DFT results

crystal, space group, system, theory, remark, ε(0), expt.
CaLa2SiO6, R-3, -, DFT-PBEsol, -, 25, -
Cs2Bi2O5, P1, -2.25% uniaxial strain along [100], DFT-r2SCAN, doubtful: this method may have relaxed the cell to another structure than the given one, 10, -
ordered Cd0.2Hg0.2Zn0.6S, "Imm2, #44", -, DFT-PBEsol, doubtful, 12, -
Cs2AuBi, "Cmcm, #63", -, DFT-PBEsol, doubtful, 14, -
CaGaAlSe2S2, "P21, #4", "biaxial ε_∥ = -0.8%, (010) plane", DFT-r2SCAN, -, 9, -
tetragonal scheelite bismuth orthovanadate, -, "uniaxial strain ∥ [001]: +2%, transverse dimensions constant", DFT-PBEsol, -, 74, "unstrained BiVO4 (C2/c): static permittivity 68 (polycrystal, microwave measurement at 5 GHz)"
LaAlF6, "R-3, #148", -, DFT-r2SCAN, doubtful: the cell's symmetry or starting geometry may have kept it from a lower structure, 6, -
LiBiTe2, "R-3m, #166", -, DFT-PBEsol, doubtful, 70, -